Calculated properties

When Zn3Al (110) (P4/mmm) (slab thickness = 5.9 Å) is calculated with HSE06, the computed electronic band gap is 0.0 eV.
When a neutral missing gallium atom (site 2 of 2) in LiAgGa2S4 (I-4) (32-atom supercell) is calculated with HSE06 (remark: doubtful: the run may have ended in a false, metastable or unconverged electronic or spin state), the computed largest eigenvalue gap in the neighborhood of the Fermi level is 2.714 eV, the computed HOMO-LUMO energy gap ΔE_HL is 0.000 eV, the M_tot per cell is 1 Bohr magnetons and the largest atomic spin magnetic moment is 0.113 Bohr magnetons.
When ordered Al0.75In0.25N (Amm2) is calculated with PET-MAD-S 1.6 (machine-learned potential), the volume per atom is 12 A^3/atom.
When the (10-10) surface of Ba2Pt4InSn (P-3m1) (8.0 Å film) is calculated with r2SCAN, the surface energy is 1.1 J/m².
When Te substituting for B in CuBS2 (I-42d) (1 in 8) is calculated with r2SCAN, the mean dopant-site bond length (CN = 4) is 2.556 angstrom and the relative change in volume per atom is 6.667 %.
We ran r2SCAN+rVV10 on CaLaNi4Ge2 (11-20) (P-6m2) (slab thickness = 8.1 Å) (remark: doubtful: it includes the strain energy of another functional's geometry) and found that its surface energy is 1.6 J/m².
We ran PBEsol on silicon-site iron in chalcopyrite CdSiAs2 (I-42d) (10% Fe doping) and found that its M_tot per cell is 2 Bohr magnetons and its largest atomic spin magnetic moment is 1.722 Bohr magnetons.
We ran MACE-MPA-0 (machine-learned potential) on PtPdTe4 (C2/m) and found that its B_0 is 51 GPa.
When a (001) film of Fe4Zn3 (about 10 Å thick ({100} on the underlying cubic axes), with Ag for the outermost Zn) is calculated with r2SCAN, the net magnetization is 1.6 μ_B/atom.
When the (100) surface of BeZn4S5 (I-4m2) (5.6 Å film) is calculated with sX-LDA, the E_vac − E_CBM is 3.9 eV.
We ran r2SCAN-L on titanium-site indium (12-fold site) in Ti5Se4 (I4/m) (sublattice concentration 1/15) and found that its density of states N(E) averaged over approximately E_F ± 0.4 eV is 0.724 states/eV per atom.
When In2SeS (P-3m1) is calculated with r2SCAN+D3(BJ), the lattice constant a is 3.947 angstrom and the unit-cell edge length c is 16.61 angstrom.
We ran HISS on Ag3Te (0001) (P63/mmc) (slab thickness = 9.5 Å) and found that its density of states N(E) averaged over approximately E_F ± 0.2 eV is 0.225 states/eV per atom.
We ran TASK on SnPtS4 (P2/m) and found that its hole eff. mass (directional harmonic avg.) is 0.902 m_e.
When Ca2BiS (R-3m) is calculated with HSE06, the density of states N(E) averaged over approximately E_F ± 0.2 eV is 0.289 states/eV per atom and the average band velocity magnitude at E_F is 6.933 10⁵ m/s.
We ran rVV10 on tellurium-site chlorine (site 1 of 4) in TiMo3Te8 (Cm) (sublattice concentration 1/16) and found that its energy of substitution is -1.6 eV.
We ran PBEsol on Co5RhNi5 (P1) and found that its density of states N(E) averaged over approximately E_F ± 0.4 eV is 1.203 states/eV per atom, its degree of spin polarisation around E_F is -53.03 %, its largest atomic spin magnetic moment is 1.760 Bohr magnetons and its E_mix (ref. Rh6Ni5 and Co6Ni5, both P-1) is 6.362 meV/atom.
When silver-site gold (next to 7 Ag and 6 Cu) in Ag5Cu3 (Pmm2) (sublattice concentration 1/20) is calculated with LDA (remark: doubtful: it includes the strain energy of another functional's geometry), the energy of substitution is -0.3 eV.
We ran PBEsol on the (11-20) surface of In2GeSTe2 (P3m1) (6.2 Å film) and found that its E_vac − E_CBM is 4.1 eV.
As measured, HgS (P3221) has a band gap of 2.0 eV. When HgS (Pmn21) is calculated with r2SCAN+D3(BJ), the computed largest eigenvalue gap in the neighborhood of the Fermi level is 0.838 eV and the computed HOMO-LUMO energy gap ΔE_HL is 0.838 eV.
When CrMn2Co (110) (P4/mmm) (slab thickness = 8.1 Å) is calculated with PBEsol (remark: doubtful), the net magnetization is 1.2 μ_B/atom.
When Cu6Zn3Sn3S8Se4 (Cm) is calculated with r2SCAN, the computed HOMO-LUMO energy gap ΔE_HL is 0.192 eV and the computed largest eigenvalue gap in the neighborhood of the Fermi level is 0.210 eV.
We ran HSE06 on neutral interstitial yttrium in ordered YZn2Ga0.5Al1.5 (P-4m2) (supercell size: 30 atoms, reference: pure elements) (remark: doubtful: it includes the strain energy of another functional's geometry) and found that its formation energy is 4.1 eV.
When La3Bi2Te (P-3m1) is calculated with LDA (remark: doubtful: it includes the strain energy of another functional's geometry), the ΔH_f is -1.3 eV per atom.